compound	space group	system	method	remark	calculated minimum direct energy gap [eV]	experimental value
SiS2	C2	-	HSE06@PBE	-	3.545	-
MgCdTe2	P3m1	-	PBE0@PBE	-	2.628	-
PbBrI	P3m1	+1.6% biaxial strain in the (0001) plane	GW (G₀W₀@PBE)	-	3.378	-
Ba4PbSn5O15	P4/mmm	-	DFT (r2SCAN)	-	2.219	-
HfZrO4	Pmmn	+1.6% biaxial strain in the (001) plane	HSE06@PBE	-	6.049	-
ScGa2AlO6	R3	-	revTPSS	-	3.751	-
Ba2ZrTiO6	Pmm2	+2.25% shear strain between [001] and [100]	DFT-PBE	doubtful: the cells may differ in a second way, such as a distortion that only some of them made, so their differences needn't come from the stated change	3.059	-
InAl2Sb3	P3m1	-	hybrid DFT (HSE06)	-	1.066	-
NaAgSe	P4/nmm	-	B3LYP	-	1.362	-
CaZrO2Se	P4/mmm	-	hybrid DFT (HSE06)	-	3.621	-
NbNO	I41md	-	PBE0@PBE	-	3.470	NbNO (P21/c): band gap 2.1 eV (film)
Li2TaNbO6	R3	+1% uniaxial strain along [0001]	HSE06@PBE	-	5.481	-
fluorite-type MgF2	Fm-3m	-	GW (G₀W₀@PBE)	-	11.00	MgF2 (P42/mnm): band gap 12.0 eV
LuIn2GaO6	R3	-	DFT-PBE	doubtful	2.053	-
GaAl2N3	Cmc21	on the lattice of InAl2N3	B3LYP	-	4.197	GaAl2N3 (alloy, P63mc): band gap 4.87 eV (film, optical transmittance and reflectance)
GeC	P63/mmc	at 1.5 GPa	r2SCAN+D3(BJ)	-	0.565	-
γ-CuI	F-43m	+2% biaxial strain in the (111) plane	hybrid DFT (HSE06)	-	1.972	unstrained CuI (γ, cubic, F-43m): band gap 3.12 eV (direct, at low temperature)
rock-salt NaCl	-	+1% uniaxial strain along [001]	HSE06@PBE	-	6.459	unstrained NaCl (NaCl type, Fm-3m): band gap 8.5 eV
Na4SnO3	Cc	-2.4% biaxial strain in the (100) plane	PBE0@PBE	-	3.595	-
MgGeN2	P21/c	-1% biaxial strain in the (010) plane	DFT-PBE	-	2.187	MgGeN2 (Pna21): band gap 4.28 eV (film, optical transmittance)
2H-WSe2	P63/mmc	+0.5% biaxial strain in the (0001) plane	DFT-PBE	-	1.499	WSe2 (P63/mmc): smallest direct gap 1.69 eV (as the energy of the A exciton, extrapolated to 0 K, by reflectance contrast spectroscopy, on a flake 20 nm thick)
Al2PAs	P3m1	-	DFT (LDA)	-	2.102	-
Ba2SnTiO6	Fm-3m	+1% biaxial strain in the (001) plane	PBE0	-	4.893	-
TaNbO5	Pmc21	-	LAK	-	3.293	-